{"formula": "Lu2Zr2S7", "sg": "Fd-3m", "xc": "r²SCAN", "shear modulus (Hill average) [GPa]": 29.03, "Young's modulus (Hill average) [GPa]": 78.21, "elastic constant C11 [GPa]": 149.2, "elastic constant C12 [GPa]": 53.25, "elastic constant C44 [GPa]": 20.48}
{"formula": "NaPb2Fe2N3", "sg": "C2/c", "xc": "PET-OMat-S (machine-learned potential)", "formation energy [eV per atom]": 0.2}
{"formula": "Li2IrBr2Cl4", "sg": "P-1", "case": "biaxially strained by +2% in the (001) plane", "xc": "r²SCAN+D3(BJ)", "lattice constant a [Å]": 6.321, "lattice constant b [Å]": 6.409, "lattice constant c [Å]": 6.670, "density [g/cm³]": 4.246, "mean distance to the nearest neighbour [Å]": 2.403, "shortest distance from Br to its first shell of neighbours [Å]": 2.459}
{"formula": "HfSn3S7Se", "sg": "R3m", "case": "biaxially strained by -1.6% in the (0001) plane", "xc": "TASK", "hole mass (harmonic mean over directions) [m_e]": 0.932}
{"formula": "InGa2NAs2", "sg": "P3m1", "xc": "r²SCAN", "formation energy [eV per atom]": -0.1}
{"formula": "Rb3NbSe2Te2", "sg": "Fmm2", "xc": "GGA-PBEsol", "volume [Å³ per atom]": 39}
{"formula": "ordered Sn0.5Ge0.5As", "sg": "I-42d", "xc": "r²SCAN", "remark": "doubtful: it relaxed to a cell whose proportions differ from the given one's by over 8%", "density of states within about 0.2 eV of the Fermi level [states/eV per atom]": 0.284}
{"formula": "MnFe11Co4Pd2Ni2", "sg": "I4mm", "case": "with the lattice vectors of MnFe11Pt4Pd2Ni2", "xc": "r²SCAN", "net magnetic moment [μB per atom]": 2.3}
{"formula": "LuMnAl", "sg": "Imma", "xc": "GGA-PBEsol", "net magnetic moment [μB per atom]": 0.0}
{"formula": "Pb2GeSe4", "sg": "P2_1/m", "xc": "GGA-PBEsol", "remark": "doubtful", "hole mass (harmonic mean over directions) [m_e]": 0.440}
{"formula": "Al6Si5", "sg": "R-3c", "xc": "MACE-MPA-0 (machine-learned potential)", "formation energy [eV per atom]": 0.2}
{"formula": "carbon dioxide", "sg": "Pbcn", "case": "under an applied pressure of 3 GPa", "xc": "DFT-LDA", "volume [Å³ per atom]": 11, "measured": "CO2 (Pa-3) at ambient pressure: volume 14.82 Å³/atom (150 K, diffraction)"}
{"formula": "CoTi3Cu4", "sg": "P4mm", "case": "with the lattice vectors of CoNi3Cu4", "xc": "HSE", "computed band gap [eV]": 0.0}
{"formula": "stannite-type Cu2CdGeTe4", "case": "uniaxial ε_[001] = +2%, ε⊥ = 0", "xc": "B1WC", "computed band gap [eV]": 0.6}
{"formula": "Co2NiIn3", "sg": "I4/mmm", "case": "I4/mmm ordering, 67% unlike pairs", "xc": "GGA-PBEsol", "volume [Å³ per atom]": 15}
{"formula": "La3Cu4In4", "sg": "I-43m", "xc": "DFT-LDA", "remark": "doubtful: it includes the strain energy of another functional's geometry", "formation energy [eV per atom]": -0.3}
{"formula": "ZnIrF6", "sg": "P-31c", "xc": "SevenNet-0 (machine-learned potential)", "remark": "without LO-TO splitting", "highest zone-center phonon frequency [cm⁻¹]": 590}
{"formula": "MnGe2", "sg": "P4/mmm", "case": "FM", "xc": "PBEsol+SOC", "net magnetic moment [μB per atom]": 0.2}
{"formula": "Al5SeS4", "sg": "Immm", "xc": "r²SCAN+SOC", "computed band gap [eV]": 0.0}
{"formula": "Sn3SeTe2", "sg": "P-3m1", "case": "P-3m1 ordering, 17% unlike pairs", "xc": "r²SCAN", "formation energy [eV per atom]": -0.3}
{"formula": "Hg2Zn2S3Te", "sg": "R3m", "case": "-0.5% biaxial strain in the (11-20) plane", "xc": "SOGGA", "volume [Å³ per atom]": 24}
{"formula": "SrNi2O3", "sg": "Cmmm", "xc": "GGA-PBEsol", "volume [Å³ per atom]": 13}
{"formula": "WAl5", "sg": "R32", "case": "biaxially strained by -1% in the (10-10) plane", "xc": "EAM (force field)", "volume [Å³ per atom]": 17}
{"formula": "Sr2PbB3P3O15", "sg": "C2", "xc": "r²SCAN+rVV10", "computed band gap [eV]": 5.5}
{"formula": "ZrNi3Si2", "sg": "C2/m", "xc": "r²SCAN", "formation energy [eV per atom]": -0.8}
{"formula": "In3Ba2SrAsSb2", "sg": "Amm2", "case": "with the lattice vectors of Na3Ba2SrAsSb2", "xc": "GGA-PBEsol", "density of states within about 0.2 eV of the Fermi level [states/eV per atom]": 0.528}
{"formula": "Cr2TaMoC4", "sg": "Cm", "xc": "PET-OMat-S (machine-learned potential)", "shear modulus (Hill average) [GPa]": 209.0, "Young's modulus (Hill average) [GPa]": 514.2, "highest zone-centre vibration of the computed cell [cm⁻¹]": 776.4, "energy relative to the Pmm2 order with 44% unlike pairs [meV/atom]": -7.364, "Poisson's ratio (Hill average)": 0.230, "longitudinal speed of sound in a polycrystal [km/s]": 8.039}
{"formula": "Pd5Cu2Sb", "sg": "I4/mmm", "xc": "GGA-PBEsol", "density of states within about 0.2 eV of the Fermi level [states/eV per atom]": 0.448, "shear modulus (Hill average) [GPa]": 53.58, "Young's modulus (Hill average) [GPa]": 146.4, "elastic constant C11 [GPa]": 252.8, "elastic constant C12 [GPa]": 131.8, "elastic constant C13 [GPa]": 166.8}
{"formula": "TaNi4Al5", "sg": "P4/mmm", "xc": "MACE-MPA-0 (machine-learned potential)", "lowest optical phonon at the zone centre (negative if imaginary) [cm⁻¹]": 71.84}
{"formula": "GdMn2Si2", "sg": "I4/mmm", "case": "biaxially strained by +1.6% in the (001) plane", "xc": "GGA-PBEsol", "lattice constant a [Å]": 3.920, "lattice constant c [Å]": 10.12, "density [g/cm³]": 6.904, "mean distance to the nearest neighbour [Å]": 2.484, "shortest distance from Si to its first shell of neighbours [Å]": 2.346, "longest distance from Si to its first shell of neighbours [Å]": 2.482, "measured": "unstrained GdMn2Si2 (I4/mmm): a = 3.948, c = 10.468 Å (powder X-ray diffraction)"}
{"formula": "Ba3FeSn2O9", "sg": "P-3m1", "case": "at 2.5 GPa", "xc": "r²SCAN", "density of states within about 0.4 eV of the Fermi level [states/eV per atom]": 0.103, "spin polarisation near the Fermi level [%]": 91.30, "largest spin moment on one atom [μB]": 3.499}
{"formula": "TiHf2NbO8", "sg": "C222", "xc": "r²SCAN", "net magnetic moment [μB per atom]": 0.1}